Calculated properties

[PET-OMat-S (machine-learned potential)] HfSiS (No. 129): mean atomic volume = 16.7 A^3/atom; vs measured: volume = 16.52 Å³/atom (diffraction)
[LDA (VWN)] W2SSe3 (P2/m): computed minimum direct band gap = 1.096 eV
[r²SCAN+D3(BJ)] B2AlP2As (No. 156): computed bandgap energy = 0.85 eV
[r²SCAN+rVV10] YScPt2Bi2 (No. 115), substitutional Se impurity at the Bi site (site 2 of 2), sublattice concentration 1/8 (remark: doubtful): substitution energy E_sub = 0.40 eV
[LDA] LuYB8 (No. 26) (remark: doubtful: it includes the strain energy of another functional's geometry): E_f = -0.60 eV/atom
[PBEsol] CsCl-type RbI (Pm-3m), Te substituting for I, 1 in 16: computed maximum gap around the Fermi energy = 2.620 eV, computed energy gap between occupied and unoccupied states = 0.000 eV; vs measured: undoped RbI (rocksalt, Fm-3m): band gap = 6.1 eV
[HSE06] Sn3SeTe2 (No. 164), (10-10) face, 3.8 Å thick layer: computed bandgap energy = 0.00 eV
[PBEsol] rock-salt HfN (Fm-3m), (001) surface, 6.7 Å film: mean distance to the closest neighbouring atom = 2.186 angstrom, vertical distance between the film's topmost and bottommost nuclei = 4.678 angstrom, shortest nearest-neighbor distance = 2.119 angstrom